Simulation summary

Crystal, Space group, Functional, Calculated VBM–CBM gap [eV], experiment
tetragonal MnFeAl4, P4/mmm, DFT (r2SCAN), 0.0, -
orthorhombic silicon monoselenide (SiSe), Cmc2_1, r2SCAN+rVV10, 0.6, -
wurtzite-stannite copper cadmium germanium sulfide, -, DD-r2SCANH with spin-orbit coupling, 1.7, band gap = 2.05 eV (orthorhombic)
Mg3Ga2Se6, R3, hybrid DFT (HSE06), 2.4, -
GaPO4, C2221, hybrid DFT (HSE06), 6.6, GaPO4 (P3121): band gap = 7.1 eV
tetragonal BaZnAsF, P4/nmm, evGW0, 1.4, -
rhombohedral AgHf2(PO4)3, R-3c, hybrid DFT (HSE06), 5.8, -
trigonal TiMnFe4, P3m1, DFT (r2SCAN), 0.0, -
rhombohedral ordered MgTe0.5Se0.5, R3m, hybrid DFT (HSE06), 2.6, -
ZnAlAsS, R3m, hybrid DFT (HSE06), 2.3, -
trigonal BaCa2O3, P-3m1, DD-r2SCANH with spin-orbit coupling, 5.0, -
CuGa3P2Se2, P-4m2, DD-r2SCANH with spin-orbit coupling, 1.5, -
phi-AgIn2, I4/mcm, DFT (r2SCAN), 0.0, "band gap = 0 eV (C16, a metal, no gap)"